Calculated properties

triclinic Na₃Hg₆Sn₄F₂₃ (P1)
functional: r2SCAN with independent particles and HSE06's gap, at long wavelengths
independent-particle birefringence Δn in the long-wavelength limit: 0.429
index of refraction n(λ → ∞) at the independent-particle level: 1.78

tetragonal Na₄AsH (I4₁/a)
functional: r2SCAN with independent particles and r2SCAN's gap, at long wavelengths
independent-particle birefringence Δn in the long-wavelength limit: 0.082
index of refraction n(λ → ∞) at the independent-particle level: 2.44

orthorhombic Cs₂Sr(N₃)₄ (Cmcm)
functional: r2SCAN with independent particles and HSE06's gap, at long wavelengths
independent-particle birefringence Δn in the long-wavelength limit: 0.396
index of refraction n(λ → ∞) at the independent-particle level: 1.79

monoclinic boron trisulfide (Cm)
functional: r2SCAN with independent particles and HSE06's gap, at long wavelengths
independent-particle birefringence Δn in the long-wavelength limit: 0.518
index of refraction n(λ → ∞) at the independent-particle level: 1.97

rutile (titanium(IV) oxide)
functional: r2SCAN with independent particles and HSE06's gap, at long wavelengths
independent-particle birefringence Δn in the long-wavelength limit: 0.185
index of refraction n(λ → ∞) at the independent-particle level: 2.45
experiment: size of the birefringence 0.287 (rutile, at 589 nm), refractive index 2.71 (rutile, at 500 nm)

monoclinic tin(II) tungstate (P2/c)
functional: r2SCAN with independent particles and HSE06's gap, at long wavelengths
independent-particle birefringence Δn in the long-wavelength limit: 0.225
index of refraction n(λ → ∞) at the independent-particle level: 2.22

TaI2Cl2 (Immm)
functional: r2SCAN with independent particles and optB86b-vdW's gap, at long wavelengths
independent-particle birefringence Δn in the long-wavelength limit: 0.303
index of refraction n(λ → ∞) at the independent-particle level: 2.61

trigonal Rb₂OTe (P321)
functional: r2SCAN with independent particles and HSE06's gap, at long wavelengths
independent-particle birefringence Δn in the long-wavelength limit: 0.045
index of refraction n(λ → ∞) at the independent-particle level: 1.94

Na4ZnPCl3 (P-3m1)
functional: r2SCAN+rVV10 with independent particles and HSE06's gap, at long wavelengths
independent-particle birefringence Δn in the long-wavelength limit: 0.247
index of refraction n(λ → ∞) at the independent-particle level: 2.00

trigonal CsAu₃Te₂ (P3̄m1)
functional: r2SCAN+rVV10 with independent particles and HSE06's gap, at long wavelengths
independent-particle birefringence Δn in the long-wavelength limit: 0.060
index of refraction n(λ → ∞) at the independent-particle level: 2.67

monoclinic Y₄CdBr₁₂ (C2/m)
functional: r2SCAN+rVV10 with independent particles and HSE06's gap, at long wavelengths
independent-particle birefringence Δn in the long-wavelength limit: 0.203
index of refraction n(λ → ∞) at the independent-particle level: 1.98

ZrTi2O6 (Pbcn)
functional: r2SCAN with independent particles and HSE06's gap, at long wavelengths
independent-particle birefringence Δn in the long-wavelength limit: 0.148
index of refraction n(λ → ∞) at the independent-particle level: 2.29

trigonal Nb₃TeBr₇ (P3m1)
functional: r2SCAN+rVV10 with independent particles and G0W0's gap, at long wavelengths
independent-particle birefringence Δn in the long-wavelength limit: 0.243
index of refraction n(λ → ∞) at the independent-particle level: 2.68

CsF3 (R-3m)
functional: r2SCAN with independent particles and HSE06's gap, at long wavelengths
independent-particle birefringence Δn in the long-wavelength limit: 0.978
index of refraction n(λ → ∞) at the independent-particle level: 1.81

hexagonal NaSnAs (P6₃mc)
functional: r2SCAN+rVV10 with independent particles and r2SCAN+rVV10's gap, at long wavelengths
independent-particle birefringence Δn in the long-wavelength limit: 0.342
index of refraction n(λ → ∞) at the independent-particle level: 3.33

orthorhombic Ca₂SiSe₄ (Pnma)
functional: r2SCAN+rVV10 with independent particles and HSE06's gap, at long wavelengths
independent-particle birefringence Δn in the long-wavelength limit: 0.050
index of refraction n(λ → ∞) at the independent-particle level: 2.20

RbInZrBr6 (R3)
functional: r2SCAN+rVV10 with independent particles and HSE06's gap, at long wavelengths
independent-particle birefringence Δn in the long-wavelength limit: 0.039
index of refraction n(λ → ∞) at the independent-particle level: 2.07

double perovskite Cs₂InSbCl₆
functional: r2SCAN+rVV10 with independent particles and HSE06's gap, at long wavelengths
independent-particle birefringence Δn in the long-wavelength limit: 0.000
index of refraction n(λ → ∞) at the independent-particle level: 2.51

Ba2Cu2HgO4 (C2/m)
functional: r2SCAN with independent particles and HSE06's gap, at long wavelengths
independent-particle birefringence Δn in the long-wavelength limit: 0.113
index of refraction n(λ → ∞) at the independent-particle level: 2.08

InNbO4 (P2/c)
functional: r2SCAN with independent particles and G0W0's gap, at long wavelengths
independent-particle birefringence Δn in the long-wavelength limit: 0.082
index of refraction n(λ → ∞) at the independent-particle level: 2.12

monoclinic CsRbBr₆ (P2₁)
functional: r2SCAN with independent particles and HSE06's gap, at long wavelengths
independent-particle birefringence Δn in the long-wavelength limit: 0.803
index of refraction n(λ → ∞) at the independent-particle level: 2.02

delafossite copper(I) gallium oxide (R3̄m)
functional: r2SCAN+rVV10 with independent particles and HSE06's gap, at long wavelengths
independent-particle birefringence Δn in the long-wavelength limit: 0.231
index of refraction n(λ → ∞) at the independent-particle level: 2.14

monoclinic Br₂ClF (P2₁/m)
functional: r2SCAN+rVV10 with independent particles and HSE06's gap, at long wavelengths
independent-particle birefringence Δn in the long-wavelength limit: 0.845
index of refraction n(λ → ∞) at the independent-particle level: 2.07

trigonal magnesium gallium selenide (P3̄m1)
functional: r2SCAN+rVV10 with independent particles and HSE06's gap, at long wavelengths
independent-particle birefringence Δn in the long-wavelength limit: 0.118
index of refraction n(λ → ∞) at the independent-particle level: 2.54
experiment: MgGa2Se4 (I-4): size of the birefringence 0.048 (at 546 nm, polarizing microscope with Berek compensator)

trigonal HgIn₂Se₂ (P3̄m1)
functional: r2SCAN+rVV10 with independent particles and HSE06's gap, at long wavelengths
independent-particle birefringence Δn in the long-wavelength limit: 0.320
index of refraction n(λ → ∞) at the independent-particle level: 2.89

orthorhombic CsF₅ (Imm2)
functional: r2SCAN with independent particles and HSE06's gap, at long wavelengths
independent-particle birefringence Δn in the long-wavelength limit: 0.568
index of refraction n(λ → ∞) at the independent-particle level: 1.74

tetragonal Ag₂MgGeS₄ (I4̄)
functional: r2SCAN with independent particles and r2SCAN's gap, at long wavelengths
independent-particle birefringence Δn in the long-wavelength limit: 0.043
index of refraction n(λ → ∞) at the independent-particle level: 2.48

cubic Cs₂CuSbCl₆
functional: r2SCAN+rVV10 with independent particles and HSE06's gap, at long wavelengths
independent-particle birefringence Δn in the long-wavelength limit: 0.000
index of refraction n(λ → ∞) at the independent-particle level: 2.25

tetragonal CsTaN₂ (I4̄2d)
functional: r2SCAN+rVV10 with independent particles and HSE06's gap, at long wavelengths
independent-particle birefringence Δn in the long-wavelength limit: 0.008
index of refraction n(λ → ∞) at the independent-particle level: 2.32

orthorhombic Ba₂GaSbS₅ (Pnma)
functional: r2SCAN+rVV10 with independent particles and HSE06's gap, at long wavelengths
independent-particle birefringence Δn in the long-wavelength limit: 0.081
index of refraction n(λ → ∞) at the independent-particle level: 2.41

Sn4O(PO4)2 (I-4)
functional: r2SCAN with independent particles and HSE06's gap, at long wavelengths
independent-particle birefringence Δn in the long-wavelength limit: 0.011
index of refraction n(λ → ∞) at the independent-particle level: 1.97

Ra3Ga2Se6 (C2/c)
functional: r2SCAN+rVV10 with independent particles and HSE06's gap, at long wavelengths
independent-particle birefringence Δn in the long-wavelength limit: 0.079
index of refraction n(λ → ∞) at the independent-particle level: 2.34